First-principles data

[r2SCAN] Ga4C3 in R-3m: shear modulus (Hill average) = 105.8 GPa, Young's modulus (Hill average) = 256.1 GPa, elastic constant C11 = 331.2 GPa, elastic constant C12 = 107.2 GPa, elastic constant C13 = 56.09 GPa
[SevenNet-0 (machine-learned potential)] ZrW2 in P6_3/mmc: shear modulus (Hill average) = 42.33 GPa, Young's modulus (Hill average) = 119.1 GPa, elastic constant C11 = 268.4 GPa, elastic constant C12 = 180.7 GPa, elastic constant C13 = 180.8 GPa, elastic constant C33 = 290.7 GPa
[SevenNet-0 (machine-learned potential)] ordered Zn0.25Cd0.75S0.875Se0.125 in P3m1: shear modulus (Hill average) = 16.17 GPa, Young's modulus (Hill average) = 44.09 GPa, elastic constant C11 = 74.51 GPa, elastic constant C12 = 44.90 GPa, elastic constant C13 = 38.84 GPa, elastic constant C33 = 92.42 GPa
[SevenNet-l3i5+D3(BJ) (machine-learned potential)] AuAlTiSe4 in I-4: shear modulus (Hill average) = 13.14 GPa, Young's modulus (Hill average) = 35.63 GPa, elastic constant C11 = 51.21 GPa, elastic constant C12 = 30.96 GPa, elastic constant C13 = 37.79 GPa, elastic constant C33 = 60.44 GPa
[MACE-MPA-0 (machine-learned potential)] TiNb2Mo in Immm: shear modulus (Hill average) = 37.15 GPa, Young's modulus (Hill average) = 103.0 GPa, Poisson's ratio (Hill average) = 0.387, longitudinal speed of sound in a polycrystal = 5.033 km/s, transverse speed of sound in a polycrystal = 2.163 km/s, elastic Debye temperature = 281.7 K [experiment: TiNb2Mo (alloy, Im-3m): Debye temperature 322 K (calorimetric, T^3 term of low-temperature heat capacity)]
[PBEsol] LiCaLuF6 in P3: shear modulus (Hill average) = 44.26 GPa, Young's modulus (Hill average) = 113.8 GPa, elastic constant C11 = 127.2 GPa, elastic constant C12 = 57.67 GPa, elastic constant C13 = 67.00 GPa
[PET-OMat-S (machine-learned potential)] Ag5Ga2 in P-1: shear modulus (Hill average) = 12.30 GPa, Young's modulus (Hill average) = 35.04 GPa, Poisson's ratio (Hill average) = 0.424, longitudinal speed of sound in a polycrystal = 3.194 km/s, transverse speed of sound in a polycrystal = 1.160 km/s, elastic Debye temperature = 150.8 K
[MACE-MPA-0 (machine-learned potential)] Sr2Co3O5 in Immm: shear modulus (Hill average) = 48.97 GPa, Young's modulus (Hill average) = 124.0 GPa, Poisson's ratio (Hill average) = 0.267, longitudinal speed of sound in a polycrystal = 5.329 km/s, transverse speed of sound in a polycrystal = 3.007 km/s, elastic Debye temperature = 420.9 K
[PET-OMat-S (machine-learned potential)] SrPdFeP2 in F222: shear modulus (Hill average) = 22.44 GPa, Young's modulus (Hill average) = 59.62 GPa, highest zone-centre vibration of the computed cell = 352.8 cm⁻¹, Poisson's ratio (Hill average) = 0.328, longitudinal speed of sound in a polycrystal = 3.940 km/s, transverse speed of sound in a polycrystal = 1.991 km/s
[PET-OMAD-S (machine-learned potential)] Al3N2P in Cmc2_1: shear modulus (Hill average) = 90.72 GPa, Young's modulus (Hill average) = 226.1 GPa, Poisson's ratio (Hill average) = 0.246, Vickers hardness (empirical estimate) = 13.70 GPa, longitudinal speed of sound in a polycrystal = 9.509 km/s, transverse speed of sound in a polycrystal = 5.519 km/s
[SevenNet-l3i5 (machine-learned potential)] Mg3In2O6 in R3m: shear modulus (Hill average) = 45.76 GPa, Young's modulus (Hill average) = 121.2 GPa, elastic constant C11 = 194.8 GPa, elastic constant C12 = 117.9 GPa, elastic constant C13 = 66.91 GPa, elastic constant C33 = 163.5 GPa
[PET-MAD-S 1.6 (machine-learned potential)] BaTeCl6 in C2: shear modulus (Hill average) = 5.83 GPa, Young's modulus (Hill average) = 15.61 GPa, Poisson's ratio (Hill average) = 0.339, longitudinal speed of sound in a polycrystal = 2.702 km/s, transverse speed of sound in a polycrystal = 1.332 km/s, elastic Debye temperature = 143.0 K
[PET-OMat-S (machine-learned potential)] CrMnSb2O8 in Cmmm: shear modulus (Hill average) = 81.18 GPa, Young's modulus (Hill average) = 209.0 GPa, Poisson's ratio (Hill average) = 0.287, longitudinal speed of sound in a polycrystal = 6.880 km/s, transverse speed of sound in a polycrystal = 3.757 km/s, elastic Debye temperature = 552.5 K
[PBEsol] LiSeO4 in P-1: shear modulus (Hill average) = 18.56 GPa, Young's modulus (Hill average) = 47.32 GPa, Poisson's ratio (Hill average) = 0.275, longitudinal speed of sound in a polycrystal = 4.244 km/s, transverse speed of sound in a polycrystal = 2.365 km/s
[r2SCAN] TiO2 in P4_2/mnm, lattice fixed to that of SnO2: shear modulus (Hill average) = 84.72 GPa, Young's modulus (Hill average) = 200.2 GPa, elastic constant C11 = 158.0 GPa, elastic constant C12 = 38.19 GPa, elastic constant C13 = 87.67 GPa [experiment: unstrained TiO2 (rutile, P42/mnm): shear modulus 109.48 GPa (single crystal, 298 K, Hill average from single-crystal constants, Brillouin scattering), Young's modulus 283 GPa (ceramic), C11 273 GPa (single crystal, 293 K), C12 176 GPa (single crystal, 293 K), C13 149.6 GPa (single crystal, 298 K, adiabatic)]
[PBEsol] La2Ru4GeSb3 in P-4m2: shear modulus (Hill average) = 35.29 GPa, Young's modulus (Hill average) = 97.67 GPa, elastic constant C11 = 187.2 GPa, elastic constant C12 = 114.6 GPa, elastic constant C13 = 115.4 GPa, elastic constant C33 = 198.0 GPa
[PET-OMat-S (machine-learned potential)] RhCo4 in I4/m: shear modulus (Hill average) = 83.20 GPa, Young's modulus (Hill average) = 208.8 GPa, elastic constant C11 = 232.4 GPa, elastic constant C12 = 82.00 GPa, elastic constant C13 = 112.5 GPa, elastic constant C33 = 199.3 GPa
[MACE-MPA-0 (machine-learned potential)] MnNiGa2 in P4/mmm (remark: doubtful: it relaxed to a cell whose proportions differ from the given one's by over 8%): shear modulus (Hill average) = 38.88 GPa, Young's modulus (Hill average) = 105.2 GPa, elastic constant C11 = 160.9 GPa, elastic constant C12 = 87.70 GPa, elastic constant C13 = 113.6 GPa, elastic constant C33 = 126.1 GPa
[EAM (force field)] Mo5W4Al in P4/mmm: shear modulus (Hill average) = 113.2 GPa, Young's modulus (Hill average) = 293.5 GPa, elastic constant C11 = 415.0 GPa, elastic constant C12 = 164.9 GPa, elastic constant C13 = 160.1 GPa, elastic constant C33 = 368.0 GPa
[PET-OMat-S (machine-learned potential)] MgCo2AsP in Cm: shear modulus (Hill average) = 40.91 GPa, Young's modulus (Hill average) = 110.5 GPa, highest zone-centre vibration of the computed cell = 454.4 cm⁻¹, energy relative to the I4mm order = 1.242 meV/atom, Poisson's ratio (Hill average) = 0.351, longitudinal speed of sound in a polycrystal = 5.536 km/s
[SevenNet-0 (machine-learned potential)] SrCoSb in P63/mmc, on the lattice of SrPdSb: shear modulus (Hill average) = 18.22 GPa, Young's modulus (Hill average) = 46.29 GPa, elastic constant C11 = 67.85 GPa, elastic constant C12 = 24.63 GPa, elastic constant C13 = 22.75 GPa, elastic constant C33 = 38.66 GPa
[PET-MAD-S 1.6 (machine-learned potential)] Ta2NbSe4 in Pm: shear modulus (Hill average) = 47.94 GPa, Young's modulus (Hill average) = 118.4 GPa, Poisson's ratio (Hill average) = 0.235, longitudinal speed of sound in a polycrystal = 4.061 km/s, transverse speed of sound in a polycrystal = 2.390 km/s, elastic Debye temperature = 282.4 K
[MACE-MPA-0 (machine-learned potential)] Sc10Sb3As5Te2 in Amm2: shear modulus (Hill average) = 46.27 GPa, Young's modulus (Hill average) = 113.7 GPa, Poisson's ratio (Hill average) = 0.229, longitudinal speed of sound in a polycrystal = 5.046 km/s, transverse speed of sound in a polycrystal = 2.994 km/s, elastic Debye temperature = 345.9 K
[PET-MAD-S 1.6+D3(BJ) (machine-learned potential)] CuAl2PSe2 in I-4m2: shear modulus (Hill average) = 33.31 GPa, Young's modulus (Hill average) = 86.82 GPa, elastic constant C11 = 128.7 GPa, elastic constant C12 = 32.70 GPa, elastic constant C13 = 59.08 GPa, elastic constant C33 = 102.5 GPa
[PET-OMat-S (machine-learned potential)] V5Co7 in C2/m: shear modulus (Hill average) = 73.24 GPa, Young's modulus (Hill average) = 196.4 GPa, Poisson's ratio (Hill average) = 0.341, longitudinal speed of sound in a polycrystal = 6.137 km/s, transverse speed of sound in a polycrystal = 3.017 km/s, elastic Debye temperature = 447.2 K
[PET-OMat-S (machine-learned potential)] LaAlWO6 in P312: shear modulus (Hill average) = 54.62 GPa, Young's modulus (Hill average) = 144.9 GPa, elastic constant C11 = 261.5 GPa, elastic constant C12 = 114.7 GPa, elastic constant C13 = 88.86 GPa, elastic constant C33 = 177.0 GPa
[PBEsol] CsGaBr6 in P1: shear modulus (Hill average) = 2.10 GPa, Young's modulus (Hill average) = 5.51 GPa, Poisson's ratio (Hill average) = 0.312, longitudinal speed of sound in a polycrystal = 1.456 km/s, transverse speed of sound in a polycrystal = 0.760 km/s
[SevenNet-0 (machine-learned potential)] NbSn2 in Fddd: shear modulus (Hill average) = 23.68 GPa, Young's modulus (Hill average) = 65.04 GPa, Poisson's ratio (Hill average) = 0.373, longitudinal speed of sound in a polycrystal = 3.821 km/s, transverse speed of sound in a polycrystal = 1.719 km/s, elastic Debye temperature = 203.5 K
[PBEsol] zinc-blende MgSe in F-43m: shear modulus (Hill average) = 15.07 GPa, Young's modulus (Hill average) = 40.93 GPa, elastic constant C11 = 59.12 GPa, elastic constant C12 = 42.46 GPa, elastic constant C44 = 22.40 GPa
[PET-OMat-S (machine-learned potential)] MgTiZnGa in Pmmm: shear modulus (Hill average) = 56.94 GPa, Young's modulus (Hill average) = 139.2 GPa, Poisson's ratio (Hill average) = 0.222, longitudinal speed of sound in a polycrystal = 5.514 km/s, transverse speed of sound in a polycrystal = 3.296 km/s, elastic Debye temperature = 427.3 K
[SevenNet-0 (machine-learned potential)] La2NiCuGe4 in Amm2: shear modulus (Hill average) = 23.90 GPa, Young's modulus (Hill average) = 65.97 GPa, Poisson's ratio (Hill average) = 0.380, longitudinal speed of sound in a polycrystal = 4.159 km/s, transverse speed of sound in a polycrystal = 1.828 km/s, elastic Debye temperature = 226.2 K
[r2SCAN] cubic Laves phase UIr2 (remark: doubtful): shear modulus (Hill average) = 102.8 GPa, Young's modulus (Hill average) = 267.0 GPa, elastic constant C11 = 327.5 GPa, elastic constant C12 = 168.9 GPa, elastic constant C44 = 122.2 GPa, Poisson's ratio (Hill average) = 0.299